Computed values

[DD-r2SCANH with spin-orbit coupling] monoclinic AlNbO4 (C2/m): theoretical energy band gap = 5.87 eV
[DFT (r2SCAN)] Zr5Pb3 (P63/mcm): volumetric mass density = 9.47 g/cm³, E_hull (compound itself excluded from the hull) = -15 meV/atom, atomisation energy per atom = 4.99 eV per atom, total DOS at the Fermi energy = 0.55 per eV per atom
[DFT (r2SCAN)] Cu2ZnSiS4 (Pmn21): high-frequency dielectric constant ε_∞ (r2SCAN) = 6.57
[DFT (r2SCAN)] RuH (Fm-3m): magnetic moment per atom = 0.00 Bohr magnetons per atom
[DFT (r2SCAN)] W3Fe2Si3 (P63/mcm): volumetric mass density = 11.98 g/cm³, E_hull (compound itself excluded from the hull) = 39 meV/atom, atomisation energy per atom = 6.12 eV per atom, total DOS at the Fermi energy = 0.46 per eV per atom
[DFT (r2SCAN)] La2RhAu(11-2) surface (P21/m): surface energy per unit area = 0.82 J m⁻²
[r2SCAN+rVV10] MnIn31Te16S32 (Cm): theoretical energy band gap = 0.31 eV
[hybrid DFT (HSE06)] LaTaO4 (P4/nbm): HSE06 Fermi surface complexity factor for electrons = 1, effective mass m* of electrons along the axis of smallest mass from the HSE06 hybrid functional = 1.18 m_e, effective mass m* of electrons along the axis of largest mass from the HSE06 hybrid functional = 2.27 m_e, minimum vertical separation between the two lowest conduction bands near the CBM (HSE06) = 0.16 eV, assured Fermi surface complexity factor for electrons from HSE06 = 1, assured electron density-of-states effective mass (HSE06) = 1.40 m_e
[the study of a defect (r2SCAN, against HSE06's band edges, with one trapped carrier's self-interaction removed)] CdZn4Se4S (Imm2), arsenic substituting for sulfur (As_{S}): ΔH_f of the defect at E_F = E_VBM + E_g/2 in its most favorable growth limit = 0.74 eV
[the study of doping limits (r2SCAN+rVV10, against HSE06's band edges)] Ga2TeS2 (Cc): VBM-referenced Fermi energy at the hole-doping limit = -0.38 eV, upper limit of the Fermi level under n-type doping, measured down from the CBM = 0.26 eV
[DFT (r2SCAN)] FeRu (Pm-3m): heat of formation = 0.05 eV per atom
[DFT (r2SCAN)] VTc (Pm-3m): cell volume per atom = 13.6 Å³/atom; vs experiment: volume 13.84 Å³/atom (diffraction)
[r2SCAN+rVV10] B2 YSb(211) surface: surface energy per unit area = 0.66 J m⁻²
[r2SCAN+rVV10] Ba2SiTe2Se2 (P21/m): particle elongation (Gibbs–Wulff construction) = 1.02, degree of flatness of the equilibrium particle shape = 1.196, percentage area of the main crystallographic form in the equilibrium habit = 37 %, mean surface energy of the equilibrium morphology = 0.38 J m⁻², energy of formation for a particle 5 nanometres in size = -1.421 eV per atom, ECS sphericity = 0.87
[DFT (r2SCAN)] Ca3Pd6Bi5 (Pmmn), (201) surface: WF = 4.07 eV
[hybrid DFT (HSE06)] huntite-type TbGa3(BO3)4: volumetric mass density = 5.21 g/cm³, E_hull (compound itself excluded from the hull) = 16 meV/atom
[HSE06+D3] MnGe2Se4 (C2/m): theoretical energy band gap = 1.33 eV
[DFT (r2SCAN)] Mn5Co6Ge (P-3m1): heat of formation = -0.17 eV per atom
[hybrid DFT (HSE06)] Ga4AsP3 (P-43m): magnetic moment per atom = 0.00 Bohr magnetons per atom
[DFT (r2SCAN)] YCrTeO6 (P-31c): cell volume per atom = 12.3 Å³/atom
[r2SCAN+rVV10] Ca2AsI (R-3m): shear modulus = 23 GPa, elastic modulus = 57 GPa
[hybrid DFT (HSE06)] NaGeSbO5 (C2/c): theoretical minimum direct energy gap = 4.18 eV, theoretical fundamental gap including spin–orbit effects = 4.19 eV
[DFT (r2SCAN)] YFe2B2 (I4/mmm): heat of formation = -0.35 eV per atom
[DFT (r2SCAN)] Cr23C6-type Fe23B6 (Fm-3m): volumetric mass density = 7.39 g/cm³, E_hull (compound itself excluded from the hull) = 33 meV/atom, atomisation energy per atom = 5.10 eV per atom, total DOS at the Fermi energy = 0.51 per eV per atom; vs experiment: density 7.38 g/cm³ (theoretical density)
[hybrid DFT (HSE06)] AgMg2InS4 (Pmn21): theoretical minimum direct energy gap = 2.87 eV
[hybrid DFT (HSE06)] Na2MoO4 (Fddd): heat of formation = -2.05 eV per atom; vs experiment: Na2MoO4 (Fd-3m): formation enthalpy -1465 kJ/mol (298 K)
[DFT (r2SCAN)] NaCuSe2 (Pnnm): cell volume per atom = 22.5 Å³/atom
[DFT (r2SCAN)] Cs2SiSe4 (C2/m): cell volume per atom = 36.5 Å³/atom; vs experiment: volume 35.12 Å³/atom (298 K, diffraction)
[DFT (r2SCAN)] LiRh2Sb(110) surface (Fm-3m): ΔE_C* (r2SCAN) = 1.818 eV, r2SCAN E_ad(CH3) = 0.47 eV, r2SCAN adsorption energy of C relative to that of CH3 = 1.35 eV
[DFT (r2SCAN)] SrSc2Pt3 (P4/mmm) (remark: with spin-orbit coupling): E_hull (compound itself excluded from the hull) = 31 meV/atom
[an optimally tuned hybrid (PBE-based, with a spin-orbit correction)] Y3BiS6 (P21/m): offset of the lowest direct gap above the band gap, calculated with the optimally tuned hybrid = 0.05 eV
[DFT (r2SCAN)] Sc8C3N (R-3m), gallium interstitial defect (Ga_{i}): Ga–host binding energy for a single guest atom = -0.88 eV, volume change on inserting one Ga atom = 21.8 Å^3, Ga-induced change in net cell magnetic moment (one atom added) = 0.00 μ_B